Calculated properties

Sn2S3Te [Imm2], (010) surface, 8.0 Å film by PBE => ionization potential (IP) 5.7 eV
Si3H [No. 164], 2D sheet, 2 layers by LDA => ionization potential (IP) 4.7 eV
ordered InSe0.5S0.5 [No. 156], 2D sheet, 3 layers by PBE (remark: doubtful) => ionization potential (IP) 5.8 eV
BN [No. 187], 2D sheet, 1 layer by LDA => ionization potential (IP) 6.2 eV
CuPt-type In0.5Al0.5P, (11-20) slab, 8.1 Å film by r2SCAN+SOC => ionization potential (IP) 5.8 eV
beta-AlGaO3, (110) slab, 8.7 Å film by PBE => ionization potential (IP) 6.7 eV
cuprite (Cu2O), (111) slab, 7.4 Å film by PBEsol => ionization potential (IP) 4.9 eV [expt.: ionisation energy = 5.54 eV (cuprite, simple cubic, (111) face, 300 K, photoemission with 6 eV laser light)]
α-GeSe [Pnma], sheet, 2 layers by PBE => ionization potential (IP) 4.5 eV [expt.: GeSe (orthorhombic (GeS-type, Pnma)): ionisation energy = 5.47 eV (photoemission)]
beta-Si3N4, (0001) slab, 4.4 Å film by HSE06@PBE => ionization potential (IP) 6.8 eV
alpha-CaH2, (100) slab, 8.9 Å film by HSE06@PBE => ionization potential (IP) 6.0 eV
PbGeSSe [No. 31], (100) slab, 8.0 Å film by PBE => ionization potential (IP) 4.6 eV
LiBC [No. 194], (11-20) slab, 8.2 Å film by PBE0@PBE => ionization potential (IP) 5.2 eV
MoWP2Br2, sheet by PBE (remark: doubtful) => ionization potential (IP) 3.4 eV
corundum-type In2O3 [R-3c], (0001) surface, 14.6 Å film by revPBE => ionization potential (IP) 6.2 eV [expt.: In2O3 (Ia-3): ionisation energy = 8.15 eV]
Al3In3SbP2As3 [No. 157], (10-10) slab, 6.2 Å film by HSE06@PBE => ionization potential (IP) 5.7 eV
LuY2LaO6 [No. 156], (11-20) slab, 5.5 Å film by r2SCAN => ionization potential (IP) 4.2 eV
CuNiO4 [No. 74], (110) slab, 7.9 Å film by r2SCAN (remark: doubtful) => ionization potential (IP) 6.7 eV
ordered Ga0.5Al0.5BN2 [No. 156], (11-20) slab, 4.3 Å film by PBE0@PBE => ionization potential (IP) 6.3 eV
Ga3Al2NP4 [R3m], (11-20) surface, 5.6 Å film by PBEsol => ionization potential (IP) 5.4 eV
HfSSe, neutral selenium vacancy (V_Se) in a sheet, 36-atom cell by HSE06 (remark: doubtful: the step to a band edge, which was taken from another method's bands, may not hold here) => ionization potential (IP) 4.8 eV
scheelite-type MoPbO4, (001) slab, 12.0 Å film by PBE => ionization potential (IP) 6.8 eV
ordered ZnSe0.5Te0.5 [No. 160], (11-20) slab, 6.3 Å film by LDA => ionization potential (IP) 5.5 eV
ordered GeS0.2Se0.4Te0.4 [No. 8], (010) slab, 8.0 Å film by LDA => ionization potential (IP) 4.9 eV
SnO [No. 31], 2D sheet, 4 layers by LDA => ionization potential (IP) 5.2 eV [expt.: SnO (P4/nmm): ionisation energy = 4.65 eV (film, p-type, measured in air, photoelectron spectroscopy in air)]
chalcopyrite InCuS2 [No. 122], (110) slab, 3.9 Å film by PBE => ionization potential (IP) 5.4 eV [expt.: InCuS2 (I-42d): ionisation energy = 5.05 eV]
Na3ClI2 [P-3m1], (11-20) surface, 4.4 Å film by HSE06 => ionization potential (IP) 6.7 eV
ilmenite-type NaNbO3 [R-3], (10-11) surface, 4.5 Å film by HSE06+D3(BJ) => ionization potential (IP) 7.6 eV
SnSe2, 2D sheet, under +0.5% of biaxial strain in its plane by HSE06 => ionization potential (IP) 6.6 eV
ZrS2 [P21/c], (010) surface, 12.7 Å film by PBEsol => ionization potential (IP) 4.1 eV [expt.: ZrS2 (P-3m1): ionisation energy = 6.9 eV (single crystal, (001) face, photoemission threshold)]
SiHfO4 [No. 125], (100) slab, 7.5 Å film by HSE06@PBE => ionization potential (IP) 8.8 eV
ordered HgS0.5Se0.5 [No. 156], (11-20) slab, 8.5 Å film by LDA => ionization potential (IP) 5.8 eV
ilmenite-type LiNbO3 [R-3], (10-11) surface, 17.3 Å film by vdW-DF2 => ionization potential (IP) 7.7 eV